V4Cr2Ga [R-3m] by DFT-r2SCAN (remark: With all its spins parallel, the crystal lies 31 meV per spin above this order in r2SCAN, which is far less than in the model. So its spins don't follow the model, and none of these values can be relied on) → Weiss temperature -2900 K
Hf3 Si1 [Pm-3n] by DFT-r2SCAN → real part of the dielectric constant at a wavelength of 633 nm -3.3, Im(ε) at 633 nm 22
Ca1 La2 Zn6 [P6/mmm] by DFT-r2SCAN → smallest zinc–zinc separation d_min 2.58 Å, minimum calcium–zinc bond distance d_min 3.19 Å, minimum lanthanum–zinc bond distance d_min 3.24 Å
CaMnO3 [Cmcm] by DFT-HSE06 → highest Mn on-site moment magnitude within atom-centered spheres 2.56 Bohr magnetons; vs observed: CaMnO3 (Pnma): ordered moment 2.6 μB (for Mn)
Cl1 Li1 Na2 O1 [P4/mmm] by DFT-r2SCAN → in-plane (ab) hole effective mass 6.7 m₀, hole effective mass along the c axis 7.2 m₀
Ga4 Ir3 Ru1 Y2 [P-4m2], 99Ru Mössbauer spectrum by DFT-r2SCAN → Ru Mössbauer shift δ (w.r.t. Ru metal) -0.39 mm/s, quadrupole coupling eQV_zz at the Ru site 0.96 mm/s, zz component of the Ru electric-field-gradient tensor in its principal axis system 12.4 ×10²¹ V/m², EFG asymmetry (Ru) 0.00
Co4 Hf3 Zn1 [R-3m] by DFT-r2SCAN → DOS at EF 0.33 per eV per atom
Pd4Pt5Zn2 [C2/m] by DFT-r2SCAN → interband part of Im ε(ω) at a photon energy of 3 eV 12, interband part of Im ε(ω) at a photon energy of 5 eV 5.0
Pt3 Si2 Sr1 [P6/mmm] by DFT-r2SCAN → shear modulus μ 40.4 GPa, tensile modulus 111 GPa, Poisson ratio (ν) 0.38, ρ 11.5 g/cm³, bulk modulus −V(∂P/∂V) 143 GPa, universal anisotropy factor AU 1.8
CoV2O6·4H2O [C2/c] by r²SCAN+U → magnetization 0.16 T
KBiF6 [P42/mcm] by DFT-r2SCAN → bulk modulus K 21 GPa
Bi4 Sr1 Ti3 [Fmmm] by r²SCAN+rVV10 → calculated Eg (with SOC) 0.00 eV